Simulation summary

Task: estimate the DFT (r2SCAN) result for a neutral vacancy on the Cd sublattice (V<sub>Cd</sub>) in cubic rubidium cadmium fluoride (Pm-3m) (40 atoms/cell).
Answer: largest atomic spin magnetic moment 0.105 Bohr magnetons

Q: What does DFT (LDA) give for an isolated sheet of Bi<sub>2</sub>MnTe<sub>4</sub>?
A: The largest atomic spin magnetic moment is 4.299 Bohr magnetons.

Q: What does DFT (PBEsol) give for a neutral Co-on-Si antisite defect (Co<sub>Si</sub>) (next to 4 Co) in orthorhombic Co<sub>3</sub>NiSi<sub>8</sub> (Cmmm) (24 atoms/cell) (remark: doubtful)?
A: The largest atomic spin magnetic moment is 0.523 Bohr magnetons.

Task: estimate the DFT (PBE) result for rhombohedral AlVO<sub>3</sub> (R3c).
Answer: largest atomic spin magnetic moment 1.865 Bohr magnetons

Task: estimate the PW91 result for the (110) surface of Mn2NiAg (P4/mmm) (8.1 Å film).
Answer: largest atomic spin magnetic moment 4.161 Bohr magnetons

Q: What does DFT (PBEsol) give for spinel In<sub>2</sub>MnO<sub>4</sub> (remark: not the ground state)?
A: The largest atomic spin magnetic moment is 4.299 Bohr magnetons.

Q: What does DFT (PBEsol) give for cubic Mn<sub>2</sub>Y<sub>2</sub>O<sub>7</sub> (Fd-3m)?
A: The largest atomic spin magnetic moment is 2.453 Bohr magnetons.

Q: What does DFT (LDA) give for a sheet of CrSiTe3 (R-3) (1 layer)?
A: The largest atomic spin magnetic moment is 3.568 Bohr magnetons.

Task: estimate the DFT (r2SCAN) result for HfTi2VO8 (P2/m).
Answer: largest atomic spin magnetic moment 1.008 Bohr magnetons

Task: estimate the PBEsol+U result for Cs2MnHgF6 (Fm-3m).
Answer: largest atomic spin magnetic moment 3.201 Bohr magnetons

Q: What does DFT (PBE) give for a neutral Ge vacancy (4-fold site) in Ge3Si3N8 (R-3m) (28-atom cell)?
A: The largest atomic spin magnetic moment is 0.212 Bohr magnetons.

Q: What does DFT (PBE) give for a neutral Al vacancy in Ga2AlN3 (P3m1) (24-atom cell)?
A: The largest atomic spin magnetic moment is 0.488 Bohr magnetons.

Task: estimate the DFT (r2SCAN) result for Ti substituting for In in chalcopyrite CuInSe2 (I-42d) (10% Ti).
Answer: largest atomic spin magnetic moment 0.779 Bohr magnetons

Task: estimate the hybrid DFT (HSE06) result for triclinic Bi<sub>2</sub>MnSe<sub>4</sub> (P-1) (remark: not the ground state).
Answer: largest atomic spin magnetic moment 4.421 Bohr magnetons
As measured, Bi2MnSe4 (C2/m) has an ordered moment of 3.45 μB (single crystal, for Mn, 4.2 K, single-crystal neutron diffraction).

Task: estimate the DFT (PBE) result for a (0001)-oriented surface of Cu1 Mg1 O3 (#148) (film thickness 9.1 Å).
Answer: largest atomic spin magnetic moment 0.657 Bohr magnetons

Q: What does DFT (PBEsol) give for the (001) monoclinic FeRbS<sub>2</sub> surface (C2/c) (t<sub>film</sub> = 7.2 Å)?
A: The largest atomic spin magnetic moment is 2.150 Bohr magnetons.

Q: What does DFT (PBE) give for the (100) orthorhombic calcium manganite surface (Pnma) (t<sub>film</sub> = 8.0 Å) (remark: not the ground state)?
A: The largest atomic spin magnetic moment is 2.303 Bohr magnetons.

Task: estimate the DFT (LDA) result for the (001) monoclinic manganese molybdate surface (P2/c) (t<sub>film</sub> = 4.7 Å) (remark: not the ground state; doubtful).
Answer: largest atomic spin magnetic moment 2.899 Bohr magnetons

Q: What does DFT (PBEsol) give for rhombohedral TiCoCa<sub>3</sub>O<sub>6</sub> (R-3c)?
A: The largest atomic spin magnetic moment is 2.458 Bohr magnetons.

Task: estimate the r²SCAN+rVV10 result for a sheet of GeCr2SiTe6 (R3) (2 layers).
Answer: largest atomic spin magnetic moment 3.237 Bohr magnetons

Task: estimate the AM05+U result for trigonal Mn<sub>2</sub>Na<sub>14</sub>O<sub>9</sub> (P-3).
Answer: largest atomic spin magnetic moment 4.501 Bohr magnetons

Task: estimate the DFT (PBEsol) result for rhombohedral Co<sub>3</sub>FeSi<sub>4</sub> (R3).
Answer: largest atomic spin magnetic moment 0.368 Bohr magnetons

Q: What does DFT (LDA) give for a sheet of MnPtSeS3?
A: The largest atomic spin magnetic moment is 2.852 Bohr magnetons.

Task: estimate the DFT (PBEsol) result for the (100) tetragonal SnCuO<sub>2</sub> surface (I4mm) (t<sub>film</sub> = 5.8 Å).
Answer: largest atomic spin magnetic moment 0.000 Bohr magnetons